Computed values

According to DFT-HSE06, ScZr<sub>4</sub>Tl (No. 65) has a V/N of 23.3 Å3/atom.

According to SCAN+rVV10, Ca2Os2Ge2C (C2/m) has a V/N of 17.9 Å3/atom.

According to DFT-PBEsol, CsNa<sub>2</sub>As (No. 225) has a m<sub>h</sub>* (harmonic average over directions) of 0.188 m_e, a modulus of rigidity (Hill average) of 4.02 GPa, a Young's modulus (Voigt–Reuss–Hill average) of 11.33 GPa, a stiffness matrix element C11 of 42.71 GPa and a stiffness matrix element C12 of 10.48 GPa.

According to PET-OMat-S (machine-learned potential), LuScAsTe (No. 160) has a modulus of rigidity (Hill average) of 41.46 GPa, a Young's modulus (Voigt–Reuss–Hill average) of 104.1 GPa, a stiffness matrix element C11 of 115.1 GPa, a stiffness matrix element C12 of 39.51 GPa, a stiffness matrix element C13 of 51.26 GPa and a stiffness matrix element C33 of 128.8 GPa.

According to r2SCAN+rVV10, ordered PtS<sub>0.5</sub>Se<sub>1.5</sub> (No. 164) (remark: doubtful: the gap is so narrow that the bands may be crossed or inverted) has a calculated lowest direct bandgap of 0.564 eV.

At the DD-RSH-CAM level, ordered Ga<sub>0.5</sub>Al<sub>0.5</sub>As (No. 156) (+1.5% biaxial strain in the (0001) plane, other dimensions held) shows a calculated lowest direct bandgap of 1.359 eV.

At the PBEsol on HSE06 bands+SOC level, ordered ZnS<sub>0.5</sub>Se<sub>0.5</sub> (No. 160) (+2% biaxial strain in the (0001) plane) shows a directionally averaged electron mobility at 300 K of 467.8 cm² V⁻¹ s⁻¹, a mean electron mobility in the plane of strain at 300 K of 473.7 cm² V⁻¹ s⁻¹, an electron mobility μ<sub>⊥</sub> (perpendicular to the strained plane, T = 300 K) of 455.9 cm² V⁻¹ s⁻¹, a direction-averaged hole drift mobility at 300 K of 55.31 cm² V⁻¹ s⁻¹, a mean μ<sub>p</sub> within the strained plane at T = 300 K of 68.77 cm² V⁻¹ s⁻¹ and a mobility of holes along the normal to the strained plane at T = 300 K of 28.38 cm² V⁻¹ s⁻¹.

According to DFT-PBEsol, ordered Mg<sub>0.25</sub>Cd<sub>0.5</sub>Hg<sub>0.25</sub>Se (No. 156) has a ΔH<sub>f</sub> of -0.63 eV atom⁻¹.

At the DFT-HSE06 level, ZnYSn<sub>2</sub> (No. 123) (remark: doubtful: the k-mesh, or the interpolation on it, may be too coarse) shows a density of states within about 0.2 eV of the Fermi energy of 0.469 states/eV per atom and a mean magnitude of the group velocity on the Fermi surface of 6.386 10⁵ m/s.

According to DFT-HSE06, NaBaAgHfSe<sub>4</sub> (No. 82) has a calculated bandgap energy of 2.41 eV.

At the DFT-HSE06 level, half-Heusler ScPdBi (F-43m) shows a calculated lowest direct bandgap of 0.568 eV.

At the DFT (LDA) level, RuCo<sub>2</sub>Ga (No. 225) shows a maximum local spin moment of 1.287 μ_B.

At the GW (G₀W₀@r2SCAN) level, Bi<sub>3</sub>O<sub>4</sub>Br (No. 123) shows a calculated bandgap energy of 1.64 eV.

At the PBEsol+DMFT level, Sc<sub>3</sub>CoNiPt (No. 139) shows a maximum PM-phase persistent d-shell moment of 0.347 μ_B, a largest instantaneous d-shell magnetic moment of 1.443 μ_B and a quasiparticle mass enhancement 1/Z of 1.345.

According to DFT-r2SCAN, Bi4S3O4 (Amm2) (remark: doubtful) has a m<sub>h</sub>* (harmonic average over directions) of 0.659 m_e.

According to r2SCAN+rVV10, HfTe<sub>2</sub> (No. 139) has a ΔH<sub>f</sub> of -0.29 eV atom⁻¹.

According to PET-OMAD-S (machine-learned potential), TiNiAl<sub>2</sub> (No. 63) has a bulk modulus B<sub>0</sub> of 128 GPa.

According to DFT-PBEsol, Ca3SrTa2O9 (P63/m) has an electron effective mass of 1.65 m_e.

At the DFT-HSE06 level, ordered Ga<sub>0.25</sub>Al<sub>0.75</sub>N (No. 12) (-1.5% biaxial strain in the (001) plane, other dimensions held) shows a calculated lowest direct bandgap of 5.336 eV. As measured, Ga0.25Al0.75N (alloy, wurtzite, P63mc) has a band gap of 5.25 eV (film, 300 K, deep-UV photoluminescence).

At the DFT-r2SCAN level, GaAl<sub>3</sub>BAs<sub>5</sub> (No. 160) shows a V/N of 21.1 Å3/atom.

At the PET-MAD-S 1.6 (machine-learned potential) level, ordered RbCd<sub>0.5</sub>Zn<sub>0.5</sub>F<sub>3</sub> (No. 225) (remark: without LO-TO splitting) shows a maximum zone-center phonon frequency (no LO-TO splitting) of 507 cm⁻¹.

At the DFT-r2SCAN level, Nb<sub>3</sub>W<sub>3</sub>Ge<sub>2</sub>Si (No. 189) shows a calculated density of 11.75 g/cm³, a mean distance to the closest neighbouring atom of 2.584 Å, a unit-cell edge length a of 7.011 Å, a unit-cell parameter c of 3.333 Å and a mean distance between the niobium site and the 13 closest atoms of 2.927 Å.

At the DFT-PBEsol level, ordered InTe<sub>0.5</sub>S<sub>0.5</sub> (No. 31) (+2% uniaxial strain along [001]) (remark: doubtful: it relaxed to a cell whose proportions differ from the given one's by over 8%) shows a static relative permittivity of 28.3.

At the PET-MAD-S 1.6 (machine-learned potential) level, ordered Cd<sub>0.4</sub>Zn<sub>0.6</sub>S<sub>0.6</sub>Te<sub>0.4</sub> (No. 160) shows a modulus of rigidity (Hill average) of 21.48 GPa, a Young's modulus (Voigt–Reuss–Hill average) of 56.91 GPa, a stiffness matrix element C11 of 80.94 GPa, a stiffness matrix element C12 of 39.41 GPa, a stiffness matrix element C13 of 35.31 GPa and a stiffness matrix element C33 of 107.3 GPa.

At the N12 level, MgNiAl2 (Cmcm) shows a density of states within about 0.2 eV of the Fermi energy of 0.342 states/eV per atom.

At the B3LYP level, chalcopyrite CuInS<sub>2</sub> (No. 122) (-1% biaxial strain in the (100) plane) shows a calculated lowest direct bandgap of 1.434 eV, a strain-induced change in total energy of 1.037 meV per atom and a mean in-plane normal stress in the tension-positive convention of -0.742 GPa. In the lab, unstrained CuInS2 (chalcopyrite, I-42d) shows a band gap of 1.53 eV.

According to GW (G₀W₀@HSE06), ordered Cd<sub>0.25</sub>Hg<sub>0.25</sub>Zn<sub>0.5</sub>S (No. 8) (-1.5% uniaxial strain along [010]) has a calculated bandgap energy of 2.30 eV.

At the DFT-r2SCAN level, Na<sub>2</sub>Ga<sub>2</sub>O<sub>2</sub>SSe (No. 6) shows a V/N of 19.1 Å3/atom.

According to HISS, Y<sub>2</sub>O<sub>3</sub> (No. 12) has a calculated bandgap energy of 6.56 eV. In experiments on Y2O3 (cubic, Ia-3), the band gap is 5.6 eV.

At the PET-OMAD-S (machine-learned potential) level, CaPtSiN (No. 129) shows a ΔH<sub>f</sub> of -1.12 eV atom⁻¹.

According to PET-OMAD-S (machine-learned potential), CaCuO2 (P4/mmm) (+2% biaxial strain in the (100) plane) (remark: without LO-TO splitting) has a maximum zone-center phonon frequency (no LO-TO splitting) of 623 cm⁻¹. Experimentally, CaCuO2 (infinite-layer, P4/mmm) has a highest zone-centre phonon of 573 cm⁻¹ (film, 300 K, infrared reflectivity).

At the DFT-PBEsol level, TiAuAl (No. 216) (on the lattice of HfAuAl) shows a calculated lowest direct bandgap of 0.692 eV.